Calculated properties

crystal; symmetry; case; measured; functional; remark; top zone-centre optical mode [cm⁻¹]
Pb2AlTaO6; Pmm2, #25; -; -; MACE-MPA-0 (machine-learned potential); without LO-TO splitting; 672
PbAl2S4; I422, #97; -; -; HSE06 hybrid DFT; without LO-TO splitting; 514
Cu2VS4; P-42m; +1.6% biaxial strain in the (001) plane; -; rVV10; without LO-TO splitting; 438
ordered In0.6Al0.4P0.4Sb0.6; R3m, #160; -; -; SOGGA11; without LO-TO splitting; 388
CuAl6Ge2; P-62m, #189; -; -; DFT (PBEsol); without LO-TO splitting; 317
AlGa2NAs2; Imm2, #44; +2.25% uniaxial strain along [100]; -; DFT-LDA; without LO-TO splitting; 449
Na3Hg2In3Te8; P-4, #81; -; -; r2SCAN meta-GGA; without LO-TO splitting; 181
B2Ga2Al3P7; R3m, #160; on the lattice of B2Ga2Al3As7; -; r2SCAN meta-GGA; without LO-TO splitting; 653
CdI2-type silicon(IV) sulfide; -; at 4.5 GPa; SiS2 (bulk chain structure of edge-sharing tetrahedra, Ibam) at ambient pressure: highest zone-centre phonon 630 cm⁻¹ (Raman); rev-vdW-DF2; without LO-TO splitting; 570
Y5Mg; P-6m2, #187; -; -; PET-OMAD-S (machine-learned potential); without LO-TO splitting; 193
Pd3In; Pm-3m, #221; -; -; DFT-LDA; without LO-TO splitting; 212
PbB2GeO6; R-3, #148; -; -; optB88-vdW; without LO-TO splitting; 1187